First-principles data

Pd2LiSb (Fm-3m); HSE06 hybrid DFT; formation energy per atom -0.8 eV per atom
OsCl4 (Cmmm), +2% biaxial strain in the (001) plane; r²SCAN+D3(BJ); magnetization M 0.0 μB/atom
Ni4ZrHf2Ge2Si2 (Immm); PET-OMat-S (machine-learned potential); formation energy per atom -0.8 eV per atom
C4H6N2S2Sn (Pmmn), at 3 GPa; HSE06+D3; lattice parameter a 7.315 Å; lattice constant b 9.086 Å; lattice parameter c 5.411 Å; crystallographic density Dx 2.447 g cm⁻³; average distance from each atom to its closest neighbor 1.242 Å; minimum first-shell coordination distance d_min of S 1.590 Å; vs measured: C4H6N2S2Sn (Pmmn): a = 7.769, b = 9.654, c = 5.569 Å (174 K, diffraction, on the paper's own axes)
V2MoSe6 (P-1), C2/m order; HSEsol; average DOS within approximately ±0.4 eV of the Fermi level 0.231 states/eV per atom
VNbIn2O8 (P2); CHGNet 0.3.0 (machine-learned potential); K0 123 GPa
Nb7Ge (Pm-3); DFT (PBEsol); formation energy per atom -0.2 eV per atom
SnHf2GeO8 (I-4m2), +2.25% shear strain between [110] and [001]; DFT (PBEsol); average electron effective mass 0.41 m_0